| Formula | Symmetry | Case | measured | Method | Remark | Highest zone-center phonon frequency [cm⁻¹] |
|---|---|---|---|---|---|---|
| orthorhombic tridymite (silica) | C222_1, orthorhombic | - | SiO2 (rutile (stishovite), P42/mnm): highest zone-centre phonon 967 cm⁻¹ (Raman scattering) | DFT (r2SCAN) | without LO-TO splitting | 1259 |
| tetragonal Ta2WNi | P4/mmm, tetragonal | - | - | MACE-MPA-0 (machine-learned potential) | without LO-TO splitting | 158 |
| orthorhombic Si3C2Ge | Imm2, orthorhombic | - | - | DFT (PBEsol) | without LO-TO splitting | 759 |
| InAlCl6 | C2 | +1% biaxial strain in the (001) plane, other dimensions held | - | PET-MAD-S 1.6+D3(BJ) (machine-learned potential) | without LO-TO splitting | 369 |
| rhombohedral Zr2Ir3Cd2 | R-3m, rhombohedral | - | - | DFT (PBEsol) | without LO-TO splitting | 203 |
| hexagonal YFCl2 | P6_3/mmc, hexagonal | - | - | HSE06+D3 | without LO-TO splitting | 390 |
| trigonal SrMgAg2Ga2 | P-3m1, trigonal | - | - | PET-OMAD-S (machine-learned potential) | without LO-TO splitting | 215 |
| AuGaSe2 | P-4m2 | - | - | SevenNet-l3i5 (machine-learned potential) | without LO-TO splitting | 194 |
| CsInS2 | R-3m | - | - | DFT (PBEsol) | without LO-TO splitting | 277 |
| GeSi4C5 | I-4 | - | - | DFT (r2SCAN) | without LO-TO splitting | 859 |
| tetragonal Zn2ScPd3 | P4/mmm, tetragonal | - | - | PET-OMAD-S (machine-learned potential) | without LO-TO splitting | 262 |
| Sc2SeP | R-3m | - | - | DFT (PBEsol) | without LO-TO splitting | 349 |
| tetragonal Sr3Sc2Cu2O5Se2 | I4/mmm, tetragonal | - | - | DFT (r2SCAN) | without LO-TO splitting | 748 |
| CuAsS | P-3m1 | - | - | hybrid DFT (HSE06) | without LO-TO splitting | 451 |
| alpha-SnS | Pnma | at 4 GPa | - | DFT (PBEsol) | without LO-TO splitting | 282 |
| MoWSi4 | Cmmm | - | - | hybrid DFT (HSE06) | without LO-TO splitting | 453 |
| trigonal Rb3HCl2 | P-3m1, trigonal | - | - | DFT (PBEsol) | without LO-TO splitting | 585 |
| trigonal Lu2O2Te | P-3m1, trigonal | (10-10) plane strained biaxially by -1% | - | PET-OMat-S (machine-learned potential) | without LO-TO splitting | 466 |
| tetragonal Rb2NaZrOF5 | I4mm, tetragonal | - | - | r²SCAN+D3(BJ)-ATM | without LO-TO splitting | 788 |
| Nb2Zr4B3C | C2 | - | - | PET-OMAD-S (machine-learned potential) | without LO-TO splitting | 606 |
| Zn2GeTe4 | I-4 | - | - | DFT (PBEsol) | without LO-TO splitting | 234 |
| rhombohedral Sb2Se2Te | R-3m, rhombohedral | - | - | PBEsol+D3(BJ) | without LO-TO splitting | 197 |
| rhombohedral LiClF2 | R-3m, rhombohedral | - | - | DFT (PBEsol) | without LO-TO splitting | 489 |
| trigonal ScGaN2 | P3m1, trigonal | ε = -4.5% along [1-100], all other strain components zero | - | DFT (PBEsol) | without LO-TO splitting | 655 |
| monoclinic InAl4Sb5 | Cm, monoclinic | - | - | hybrid DFT (HSE06) | without LO-TO splitting | 323 |
| Hf2PdN | R-3m | - | - | DFT (PBEsol) | without LO-TO splitting | 535 |
| ReNb2S2Se4 | P3m1 | - | - | rVV10 | without LO-TO splitting | 354 |
| VCo2Zn | P4/mmm | - | - | hybrid DFT (HSE06) | without LO-TO splitting | 284 |
| rhombohedral Hf2Ti2Ru | R-3m, rhombohedral | - | - | DFT (r2SCAN) | without LO-TO splitting | 249 |
| B2 LiPd | - | - | - | DFT (LDA) | without LO-TO splitting | 410 |
| CdGePAs | I212121 | - | - | DFT (PBEsol) | without LO-TO splitting | 351 |
| Ca2RhCuGa | Imm2 | - | - | DFT (r2SCAN) | without LO-TO splitting | 231 |